Calculated properties

[Boltzmann equation in r²SCAN+rVV10, with Lu's mass set to 45] LuScBr4Cl2 in C2/m, temperature: 300, mass of: Lu, mass: 45.0: mean lattice thermal conductivity at 300 K by the Boltzmann equation in r2SCAN, with one element's mass changed = 2.71 W/(m K), lattice thermal conductivity in its best direction at 300 K by the Boltzmann equation in r2SCAN, with one element's mass changed = 4.80 W/(m K), lattice thermal conductivity in its worst direction at 300 K by the Boltzmann equation in r2SCAN, with one element's mass changed = 0.58 W/(m K), ratio of the best direction's lattice thermal conductivity to the worst's at 300 K by the Boltzmann equation in r2SCAN, with one element's mass changed = 8.33, mean lattice thermal conductivity with one isotope of each element at 300 K by the Boltzmann equation in r2SCAN, with one element's mass changed = 2.73 W/(m K), mean width of the phonons, as a share of their frequency, at 300 K by the Boltzmann equation in r2SCAN, with one element's mass changed = 2.86 %
[r2SCAN] LiLa2O2(AsO4) in P2/c: shear modulus = 41 GPa, Young's modulus = 108 GPa
[r2SCAN] SrCaHgSn in P4/nmm: calculated least direct gap = 0.38 eV
[HSE06+D3] WTe2 in P63/mmc: electronic permittivity = 15.36, lowest optical vibration at Γ = 35 cm⁻¹, highest vibration at Γ, with the longitudinal shift = 264 cm⁻¹
[DD-r²SCANH with spin-orbit coupling] ZnAlRhO4 in Imma: calculated band gap = 4.01 eV
[r2SCAN] Sc2S3 in Fddd: lattice thermal conductivity in its best direction at 300 K by the Boltzmann equation in r2SCAN = 5.33 W/(m K)
[r2SCAN] MgGa2N2 in R-3m, (10-14) surface: surface energy = 1.08 J/m2
[r²SCANh] La4Ti3O12 in R32: volume = 12.3 Å³/atom; vs observed: La4Ti3O12 (R-3): volume 12.33 Å³/atom (diffraction)